{"formula": "O₃RuSr", "sg": "P6₃mc", "xc": "r2SCAN", "atomic volume [Å3/atom]": 14, "measured": "O3RuSr (Pnma): volume = 12.08 Å³/atom (diffraction)"}
{"formula": "OTi₃", "sg": "R32", "case": "at a pressure of 4 GPa", "xc": "GFN1-xTB (tight binding)", "atomic volume [Å3/atom]": 14, "measured": "OTi3 (P-31c) at ambient pressure: volume = 13.72 Å³/atom (diffraction)"}
{"formula": "IrRh₆Zn", "sg": "P4/mmm", "xc": "r2SCAN", "atomic volume [Å3/atom]": 14}
{"formula": "MoNb₄Si₃", "sg": "I4/mcm", "xc": "PBEsol", "atomic volume [Å3/atom]": 15}
{"formula": "Hf₃N₆VZr₂", "sg": "P3m1", "case": "-1% equibiaxial strain in (0001)", "xc": "HSE06", "atomic volume [Å3/atom]": 11}
{"formula": "Pt6Cu2Zn", "sg": "Fmmm", "xc": "HSE12s", "atomic volume [Å3/atom]": 14}
{"formula": "orthorhombic AgAlO₂", "case": "uniaxial [010] strain of +1.5%", "xc": "PBEsol", "atomic volume [Å3/atom]": 13, "measured": "unstrained AgAlO2 (Pna21): volume = 12.73 Å³/atom (diffraction)"}
{"formula": "Cd₄OTe₃", "sg": "P3m1", "xc": "TM", "atomic volume [Å3/atom]": 29}
{"formula": "Cd₄Se₅Sn", "sg": "I4/mmm", "case": "uniaxial [110] strain of +1.5%", "xc": "PBEsol", "atomic volume [Å3/atom]": 23}
{"formula": "ordered Ta₀.₈₇₅Nb₀.₁₂₅", "sg": "C2/m", "xc": "PBEsol", "atomic volume [Å3/atom]": 18}
{"formula": "Ce₂HfO₆", "sg": "P3̄m1", "xc": "SevenNet-0+D3(BJ) (machine-learned potential)", "atomic volume [Å3/atom]": 12}
{"formula": "Ag₂CuSn", "sg": "Fm3̄m", "case": "at a pressure of 4 GPa", "xc": "HSE06", "atomic volume [Å3/atom]": 17}
{"formula": "MgMo₅S₈", "sg": "F4̄3m", "xc": "AM05", "atomic volume [Å3/atom]": 18}
{"formula": "Cu₄MgZr", "sg": "F4̄3m", "xc": "revTPSS", "atomic volume [Å3/atom]": 14}
{"formula": "C₂₂H₈S₆", "sg": "P1̄", "case": "at a pressure of 0.5 GPa", "xc": "rVV10", "remark": "doubtful: the cell isn't fully relaxed", "atomic volume [Å3/atom]": 12, "measured": "C22H8S6 (P-1) at ambient pressure: volume = 12.17 Å³/atom (298 K, diffraction)"}
{"formula": "AsB₂InNP", "sg": "Pm", "xc": "PBEsol", "atomic volume [Å3/atom]": 14}